Calculated properties

GGA-PBE run on TiZrSr₂O₆ in P4/mmm, #123 finished: ρ_calc = 5.074 g/cm3, average nearest-neighbor distance ⟨dNN⟩ = 2.155 angstrom, cell parameter a = 4.076 angstrom, c = 8.083 angstrom, average distance from the Sr site to its 12 nearest neighbors = 2.875 angstrom
GGA-PBEsol run on CdTiO₃ (cadmium titanate) in Pnma, #62 finished: ρ_calc = 6.344 g/cm3, average nearest-neighbor distance ⟨dNN⟩ = 2.020 angstrom, cell parameter a = 5.415 angstrom, unit cell dimension b = 7.614 angstrom, c = 5.289 angstrom, shortest distance between cadmium and a neighbouring atom = 2.235 angstrom [observed: density 6.5 g/cm³ (orthorhombic, 298 K), a = 5.422, b = 7.62, c = 5.307 Å (295 K, neutron powder diffraction, on the paper's own axes)]
GGA-PBEsol run on A15 triniobium aluminide in Pm-3n, #223 finished: ρ_calc = 7.478 g/cm3, average nearest-neighbor distance ⟨dNN⟩ = 2.646 angstrom, cell parameter a = 5.140 angstrom, average distance from the Al site to its 12 nearest neighbors = 2.873 angstrom [observed: density 7.29 g/cm³, a = 5.182 Å (polycrystal, X-ray diffraction)]
GGA-PBEsol run on AuAgO in Cmme, #67 finished: ρ_calc = 10.38 g/cm3, average nearest-neighbor distance ⟨dNN⟩ = 2.034 angstrom, cell parameter a = 6.359 angstrom, unit cell dimension b = 7.607 angstrom, c = 4.243 angstrom, average distance from the Ag site to its 2 nearest neighbors = 2.110 angstrom
GGA-PBEsol run on TaGaC₂ in P6₃mc, #186 finished: ρ_calc = 8.521 g/cm3, average nearest-neighbor distance ⟨dNN⟩ = 2.016 angstrom, cell parameter a = 3.390 angstrom, c = 10.76 angstrom, average distance from the Ta site to its 4 nearest neighbors = 2.049 angstrom
GGA-PBE run on Sn (tin) in C2/m, #12, at 0.5 GPa finished: ρ_calc = 7.021 g/cm3 [observed: Sn (white tin, I41/amd) at ambient pressure: density 7.29 g/cm³ (288 K)]
GGA-PBE run on Ga₃YN₄ in Pc, #7 finished: ρ_calc = 5.583 g/cm3, average nearest-neighbor distance ⟨dNN⟩ = 1.991 angstrom, cell parameter a = 6.269 angstrom, unit cell dimension b = 5.876 angstrom, c = 6.283 angstrom, ∠(a, c) of the conventional cell = 114.5 deg
rVV10 run on NbSTe in P-6m2, #187 finished: ρ_calc = 5.931 g/cm3, average nearest-neighbor distance ⟨dNN⟩ = 2.681 angstrom, cell parameter a = 3.503 angstrom, c = 13.31 angstrom, average distance from the Nb site to its 6 nearest neighbors = 2.681 angstrom
DFT-LDA run on rutile niobium dioxide finished: ρ_calc = 6.043 g/cm3, average nearest-neighbor distance ⟨dNN⟩ = 1.999 angstrom, cell parameter a = 4.888 angstrom, c = 2.873 angstrom, average distance from the Nb site to its 6 nearest neighbors = 2.031 angstrom [observed: density 5.9 g/cm³ (rutile type), a = 4.846, c = 3.031 Å (rutile, high-temperature form)]
r2SCAN meta-GGA run on Pb₂InAg in P-6m2, #187 finished: ρ_calc = 9.382 g/cm3, average nearest-neighbor distance ⟨dNN⟩ = 2.921 angstrom, cell parameter a = 4.764 angstrom, c = 11.47 angstrom, average distance from the Pb site to its 6 nearest neighbors = 3.105 angstrom
GGA-PBEsol run on galena (PbS) in Fm-3m finished: ρ_calc = 7.731 g/cm3, average nearest-neighbor distance ⟨dNN⟩ = 2.951 angstrom, cell parameter a = 5.902 angstrom, average distance from the Pb site to its 6 nearest neighbors = 2.951 angstrom [observed: density 7.5973 g/cm³ (cubic), a = 5.94 Å (cubic)]
GGA-PBE run on Ti in Im-3m finished: ρ_calc = 4.607 g/cm3, average nearest-neighbor distance ⟨dNN⟩ = 2.819 angstrom, cell parameter a = 3.256 angstrom, shortest distance between titanium and a neighbouring atom = 2.819 angstrom [observed: density 4.35 g/cm³ (β, bcc, high-temperature phase), a = 3.33 Å (β (bcc), high-temperature phase)]